Computed values

With r2SCAN+SOC, we obtain for Mg$_3$Rh$_3$In (space group R-3m, #166) a density of states within about 0.2 eV of the Fermi level of 0.272 states/eV per atom.
Calculations on Ta2MoCN2 (space group Pm, monoclinic) with GGA-PBEsol yield a resistivity at 300 K of 20 μΩ cm.
Calculations on RuTeSe (space group Pmn2$_1$, #31) with GGA-PBEsol yield a volume of 20 Å³ per atom.
Calculations on Mg$_2$Y (space group Fd-3m, #227) with HSE (remark: doubtful) yield a density of states within about 0.2 eV of the Fermi level of 0.747 states/eV per atom.
Calculations on RbAgMgCl$_4$ (space group I4mm, #107) with DD-r2SCANH yield a calculated band gap of 5.9 eV.
With r²SCAN, we obtain for B4PAs2Sb (space group Pmm2) a hole mass (harmonic mean over directions) of 0.244 m_e.
Calculations on TaWCr2 (space group Fm-3m) with LDA yield an energy of formation of 0.0 eV per atom.
Calculations on Pb2HgO2Cl2 (space group C2/m) with GGA-PBEsol yield a calculated band gap of 2.2 eV.
With GGA-PBEsol, we obtain for BeO (space group P42/mnm) (+0.5% uniaxial strain along [001]) a volume of 7 Å³ per atom. Experimentally, unstrained BeO (P42/mnm) has a volume of 6.97 Å³/atom (diffraction).
Calculations on Fr$_5$HCl$_4$ (space group I4/m, #87) with GGA-PBEsol yield a volume of 42 Å³ per atom.
With r2SCAN+D3(BJ)+SOC, we obtain for tantalum hemicarbide (space group R-3m, #166) a volume of 14 Å³ per atom. Experimentally, Ta2C (P-3m1) has a volume of 13.77 Å³/atom (293 K, diffraction).
With GGA-PBEsol, we obtain for Ru$_2$GaP (space group P4/mmm, #123) an elastic Debye temperature of 451.9 K.